At the r²SCAN0 level, t-zirconia shows a total (electronic + ionic) dielectric constant of 42. Measurements on it find a static permittivity of 26 (tetragonal, ceramic, 298 K, at 100 kHz).
At the r²SCANh level, potassium chromate (K2CrO4) in Pnma shows a total (electronic + ionic) dielectric constant of 7. Experiment gives K2CrO4 (Pnma) a static permittivity of 7.3 (298 K, at 60 MHz).
According to BLYP, (NH4)6Sb4(SO4)3F12 in P3 (remark: it relaxed far from the starting structure) has a total (electronic + ionic) dielectric constant of 10. Experiment gives (NH4)6Sb4(SO4)3F12 (P3) a static permittivity of 7.6 (single crystal, along a, independent of temperature).
At the revPBE+D3 level, BaLa2ZnO5 in I4/mcm shows a total (electronic + ionic) dielectric constant of 34. Experimentally, BaLa2ZnO5 (I4/mcm) has a static permittivity of 20.3 (polycrystal, microwave dielectric measurement).
According to RPBE, B3 beryllium telluride has a total (electronic + ionic) dielectric constant of 9.
At the r²SCANh level, fluorite-type lead fluoride shows a total (electronic + ionic) dielectric constant of 32. Experiment gives it a static permittivity of 29.3 (cubic).
According to revPBE+D3, LiNb3O8 in P21/c has a total (electronic + ionic) dielectric constant of 36. Experimentally, LiNb3O8 (P21/c) has a static permittivity of 34 (ceramic, at microwave frequency).
At the r2SCAN level, barium azide (Ba(N3)2) in P21/m shows a total (electronic + ionic) dielectric constant of 7. In experiments on Ba(N3)2 (P21/m), the static permittivity is 7.7.